DFT results

With GLLB-SC, we obtain for orthorhombic ordered Sn0.25Si0.75O2 [No. 65] (on the lattice of SnGe3O8) a conduction-band effective mass of 0.30 m0.

Calculations on VW2Ge3Si3 [Cm] (-1.5% biaxial strain in the (001) plane) with PET-MAD-S 1.6 (machine-learned potential) yield an E_strain of 8.725 meV/atom and an average in-plane normal stress (+ tensile, − compressive) of -6.918 GPa.

With PET-MAD-S 1.6 (machine-learned potential), we obtain for B2 PdMg (+1% uniaxial strain along [001]) (remark: without LO-TO splitting) an ω_max(Γ) of 242 cm-1.

With DFT (r2SCAN), we obtain for HgZn2S3 [P3m1] (+0.5% biaxial strain in the (0001) plane) an out-of-plane strain normal to (0001) of -0.336 %.

Calculations on orthorhombic Sn3Zr3N8 [No. 44] with DFT-PBE yield an average volume per atom of 13.8 Å³/atom.

Calculations on HfZr6CN6 [Cm] with DFT (LDA) yield an average volume per atom of 11.7 Å³/atom.

Experiment gives TiO2 (P42/mnm) a volume of 10.39 Å³/atom (diffraction). Calculations on TiO2-II [No. 60] with GFN1-xTB (tight binding) yield an average volume per atom of 9.2 Å³/atom.

With DFT-PBE, we obtain for GdGa3B4O12 [R32] a net magnetic moment μ of 0.35 μB/atom.

Measurements on unstrained Li2O (antifluorite, Fm-3m) find a highest zone-centre phonon of 520 cm⁻¹ (powder, Raman spectroscopy). Calculations on cubic Li2O [No. 225] (+1.2% biaxial strain in the (001) plane) with DFT-PBE (remark: without LO-TO splitting) yield an ω_max(Γ) of 528 cm-1.

Calculations on trigonal PtZrS2Se2 [No. 164] with rev-vdW-DF2 (remark: doubtful: so small a gap may close between the k-points) yield a theoretical E_gap of 0.02 eV.

With r2SCAN+rVV10, we obtain for half-Heusler BiNiY (+3% biaxial strain in the (001) plane) an E_strain of 24.18 meV/atom and an average in-plane normal stress (+ tensile, − compressive) of 5.501 GPa.

With PBE+U, we obtain for monoclinic FeLiAs2O7 [No. 5] a net magnetic moment μ of 0.00 μB/atom.

With SCAN, we obtain for cubic ZrSnO3 [No. 221] a hole eff. mass (directional harmonic avg.) of 0.417 m0, a Hill shear modulus of 79.83 GPa, an E_VRH of 207.4 GPa, a C11 of 331.0 GPa and a C12 of 92.65 GPa.

Calculations on orthorhombic SnLiNO [No. 29] with mBJ yield a conduction-band effective mass of 0.42 m0.

As measured, GeO2 (P3221) has a volume of 13.54 Å³/atom (298 K, diffraction). With DFT-PBE, we obtain for α-quartz GeO2 [No. 154] an average volume per atom of 14.3 Å³/atom.

Calculations on monoclinic In2Sc2BN5 [No. 8] with DFT-PBE (remark: doubtful) yield a hole eff. mass (directional harmonic avg.) of 0.727 m0.